First-principles data

hexagonal La2O3 (space group P-3m1), (10-11) surface, 11.8 Å film
functional: TASK
ionisation energy: 1.8 eV

monoclinic Cu2CdSiSe3Te(010) slab (space group Cm), 12.3 Å slab
functional: DFT (PBEsol)
surface energy: 0.5 J m-2

rhombohedral BaNiCu2(11-20) slab (space group R-3m), 6.2 Å slab
functional: DFT (r2SCAN)
electron work function: 3.1 eV

cubic MgPt6Pd (space group Fm-3m), Li_Mg center, substituted fraction x = 1/4
functional: vdW-DF3-opt1
near-Fermi-level density of states (DOS, window half-width ≈ 0.4 eV): 1.007 states/eV per atom

rhombohedral MgLuAlO4(11-20) slab (space group R3m), 8.4 Å slab
functional: SevenNet-l3i5 (machine-learned potential)
surface energy: 1.1 J m-2

Pd7Ni5, (100) surface slab, thickness ≈ 11 Å, Co substituted for the outermost Ni
functional: hybrid DFT (HSE06)
remark: doubtful: the cells may be in different spin or electronic states, so their differences needn't come from the stated change
net magnetization: 0.7 μ_B/atom

NaLiPb2S3 (space group Cm)
functional: PET-MAD-S 1.6 (machine-learned potential)
E_form: -1.0 eV/atom

cubic TiFe4Zn (space group F-43m), V_Fe[0] center, 24 atoms/cell
functional: v2-sregTM
remark: doubtful
near-Fermi-level density of states (DOS, window half-width ≈ 0.4 eV): 0.858 states/eV per atom
degree of spin polarisation around EF: -28.76 %
total spin moment per cell: 26.3 μB
highest spin moment of any atom: 2.257 μB

1T-tantalum ditelluride (space group P-3m1)
functional: r²SCAN+D3(BJ)
cell parameter a: 3.696 angstrom
unit cell dimension c: 6.894 angstrom
density: 8.879 g/cm^3
mean nearest-neighbor separation: 2.788 angstrom
average interlayer spacing: 6.894 angstrom
lab value: TaTe2 (P-3m1): a = 3.7 Å (film, 1 layer, RHEED at room temperature); TaTe2 (monoclinic, C2/m): density 9.4 g/cm³ (298 K)

monoclinic TaW4Mo (space group P2_1/m), Sc_Ta center, substituted fraction x = 1/4
functional: r²SCAN-L
remark: doubtful: it includes the strain energy of another functional's geometry
substitution energy: 0.9 eV

tetragonal Nb3Mo (space group P4/mmm)
functional: hybrid DFT (HSE06)
near-Fermi-level density of states (DOS, window half-width ≈ 0.4 eV): 0.970 states/eV per atom

FeCo2Pt (space group I-4m2), (100) surface, 5.4 Å film
functional: hybrid DFT (HSE06)
electron work function: 4.3 eV

HfZrCSi, (110) film, about 12 Å thick (on the ordered crystal's own axes), with Al for the outermost Si
functional: hybrid DFT (HSE06)
electron work function: 4.7 eV

trigonal MoSi5C6 (space group P3m1), Ga_Si center (site 4 of 5), substituted fraction x = 1/20
functional: r²SCAN+SOC
near-Fermi-level density of states (DOS, window half-width ≈ 0.4 eV): 0.191 states/eV per atom

monoclinic Cs2AuCuSe2(010) slab (space group C2/m), 8.1 Å slab
functional: hybrid DFT (HSE06)
ionisation energy: 3.4 eV

tetragonal YZnIn2 (space group P4/mmm), La_Y center, substituted fraction x = 1/8
functional: HSE12s
near-Fermi-level density of states (DOS, window half-width ≈ 0.4 eV): 0.319 states/eV per atom

rhombohedral AcZnPO (space group R-3m)
functional: hybrid DFT (HSE06)
calculated max. energy gap near EF: 1.734 eV
calculated E_gap (HOMO-LUMO): 1.734 eV

rhombohedral FePtPdNi (space group R3m)
functional: PET-OMat-S (machine-learned potential)
polycrystalline shear modulus in the Voigt-Reuss-Hill approximation: 76.33 GPa
Hill Young's modulus EH: 197.8 GPa
elastic tensor component C11: 276.1 GPa
elastic tensor component C12: 112.2 GPa
elastic tensor component C13: 91.86 GPa
elastic tensor component C33: 310.7 GPa

hexagonal K2NaBi (space group P6_3/mmc), V_Na[0] center, 32 atoms/cell
functional: DFT (r2SCAN)
average nearest-neighbor outward relaxation at the defect site: 0.127 angstrom
greatest distance moved by any host atom: 0.204 angstrom

CsLiHgTe2 (space group I-4m2), Na substituting for Li, 1 in 5
functional: PBE0
calculated max. energy gap near EF: 2.010 eV
calculated E_gap (HOMO-LUMO): 2.010 eV

tetragonal MoPt8(100) slab (space group I4/mmm), 8.3 Å slab
functional: DFT (PBEsol)
near-Fermi-level density of states (DOS, window half-width ≈ 0.2 eV): 1.105 states/eV per atom

Sb2STe2 (space group P2/m)
functional: r²SCAN+D3(BJ)
E_form: -0.2 eV/atom

hexagonal MgFe2(10-10) slab (space group P6_3/mmc), 12.4 Å slab
functional: HSE12
near-Fermi-level density of states (DOS, window half-width ≈ 0.2 eV): 0.286 states/eV per atom
degree of spin polarisation around EF: 3.41 %
highest spin moment of any atom: 3.206 μB

Mg2LaAu4Zn (space group R-3m), (11-20) surface, 11.3 Å film
functional: r²SCAN+D3(BJ)-ATM
remark: doubtful: it includes the strain energy of another functional's geometry
surface energy: 1.1 J m-2